Computed values

Formula; Symmetry; System; experiment; Functional; Remark; Result
LuScZnIn; I4/mmm; -; -; r2SCAN meta-GGA; -; "crystallographic density D_x 7.739 g/cc; average nearest-neighbor distance 2.983 angstrom; unit cell dimension a 4.921 angstrom; c-axis lattice parameter 14.18 angstrom; average distance from Sc to its 13 nearest neighbors 3.188 angstrom; average distance from Lu to its 13 nearest neighbors 3.190 angstrom"
AlB2-type hafnium diboride; -; -; density = 11.01 g/cm³, a = 3.14, c = 3.48 Å (diffraction); r2SCAN meta-GGA; -; "crystallographic density D_x 11.21 g/cc; average nearest-neighbor distance 2.044 angstrom; unit cell dimension a 3.136 angstrom; c-axis lattice parameter 3.481 angstrom; average distance from Hf to its 12 nearest neighbors 2.511 angstrom"
Ca-Mg-La compound Ca3Mg3La4; P2/m; -; -; DFT (PBEsol); doubtful: the cells may differ in a second way, such as a distortion that only some of them made, so their differences needn't come from the stated change; "crystallographic density D_x 3.875 g/cc; average nearest-neighbor distance 3.388 angstrom; average distance from Ca to its 12 nearest neighbors 3.609 angstrom; average distance from Mg to its 12 nearest neighbors 3.575 angstrom"
Fe2InGe; Fm-3m; -; -; DFT (PBEsol); not the ground state; "crystallographic density D_x 9.071 g/cc; average nearest-neighbor distance 2.610 angstrom; unit cell dimension a 6.028 angstrom; mean distance between the indium site and the 8 closest atoms 2.610 angstrom"
Mo-Ir-Zn compound MoIr2Zn; P4/mmm; -; -; r2SCAN meta-GGA; -; "crystallographic density D_x 15.95 g/cc; average nearest-neighbor distance 2.670 angstrom; unit cell dimension a 2.814 angstrom; c-axis lattice parameter 7.177 angstrom; mean distance between the iridium site and the 12 closest atoms 2.724 angstrom"
Hf-Ti-Mo-Cu compound HfTiMoCu; P4mm; -; -; r2SCAN meta-GGA; -; "crystallographic density D_x 9.813 g/cc; average nearest-neighbor distance 2.740 angstrom; unit cell dimension a 3.253 angstrom; c-axis lattice parameter 6.170 angstrom; mean distance between the copper site and the 14 closest atoms 2.962 angstrom"
Ru3Pd3Ge2Si; P-6; -; -; r2SCAN meta-GGA; -; "crystallographic density D_x 10.07 g/cc; average nearest-neighbor distance 2.452 angstrom; unit cell dimension a 6.338 angstrom; c-axis lattice parameter 3.771 angstrom; mean distance between the ruthenium site and the 12 closest atoms 2.744 angstrom"
Ti3C2 (titanium carbide); R3m; -; -; DFT (PBEsol); -; "crystallographic density D_x 4.710 g/cc; average nearest-neighbor distance 2.080 angstrom; unit cell dimension a 3.064 angstrom; c-axis lattice parameter 21.80 angstrom; mean first-shell distance ⟨R⟩ for the Ti site 2.120 angstrom"
Hf6Al3C2N; C2/m; -; -; r2SCAN meta-GGA; -; "crystallographic density D_x 10.16 g/cc; average nearest-neighbor distance 2.433 angstrom; unit cell dimension a 5.608 angstrom; length of lattice vector b 9.713 angstrom; c-axis lattice parameter 7.379 angstrom; angle between the a and c axes of the conventional cell 104.7 degrees"
ordered Sn0.5Si0.5O2; I-4; P = 7.5 GPa; -; r2SCAN meta-GGA; -; "crystallographic density D_x 4.610 g/cc; average nearest-neighbor distance 1.677 angstrom; shortest Si nearest-neighbour distance 1.625 angstrom; longest center-to-vertex distance in the Si coordination polyhedron 1.625 angstrom; relative change in volume ΔV/V_0 -29.21 %"
MgTaN2; R-3m; -; -; r2SCAN meta-GGA; -; "crystallographic density D_x 9.339 g/cc; average nearest-neighbor distance 2.172 angstrom; unit cell dimension a 3.044 angstrom; c-axis lattice parameter 15.51 angstrom; mean distance between the magnesium site and the 6 closest atoms 2.201 angstrom"
KTlPdClBr3; Pm; -; -; HSE06 hybrid DFT; -; "crystallographic density D_x 4.273 g/cc; average nearest-neighbor distance 2.663 angstrom; unit cell dimension a 7.412 angstrom; length of lattice vector b 4.366 angstrom; c-axis lattice parameter 7.513 angstrom; angle between the a and c axes of the conventional cell 92.30 degrees"